First-principles data

## NdRhIn₂ (Cmcm), (112)-oriented surface
DFT (r2SCAN) results
work function: 3.94 eV

## BeIn₂S₄ (I4̄2m)
DFT (r2SCAN) results
net magnetic moment: 0.00 μB per atom

## GeSb4Se7 (P-3m1)
vdW-DF-cx results
volume: 25.7 Å³ per atom

## RbBaMnO₄ (Pnma)
the RPA on the spins' coupling (on r2SCAN+U's orbitals) results
remark: too small to rank the orders
lead of parallel spins by the RPA: -2 meV per magnetic atom

## double perovskite Ba₂LuNbO₆
DFT (r2SCAN) results
theoretical least direct gap: 3.47 eV

## In₂BiP (I4̄2d), (001)-oriented surface
r2SCAN+rVV10 results
surface energy: 0.69 J/m²

## Sm4O4Se3 (Amm2)
DFT (r2SCAN) results
remark: 4f levels left out
theoretical band gap: 1.66 eV
experimental value: optical gap 1.9 eV (roughly, at an unstated temperature, by diffuse reflectance)

## P₄S₉ (tetraphosphorus nonasulfide) (P2₁/c)
r2SCAN+rVV10 results
shear modulus: 4 GPa
Young's modulus: 11 GPa

## FeCoSi (Pnma)
DFT (PBEsol) results
density: 7.66 g/cm³
energy above competing phases: 59 meV/atom

## Ni₄O(PO₄)₂ (P2₁/c)
r2SCAN+U results
shear modulus: 63 GPa
Young's modulus: 165 GPa

## Mg₂ZnSe₂S (Cmc2₁), (010)-oriented surface
DFT (r2SCAN) results
surface energy: 0.49 J/m²

## ScNiP (Pnma)
DFT (r2SCAN) results
density: 5.39 g/cm³
energy above competing phases: -68 meV/atom
cohesive energy: 5.30 eV/atom
states at Fermi level: 0.05 per eV per atom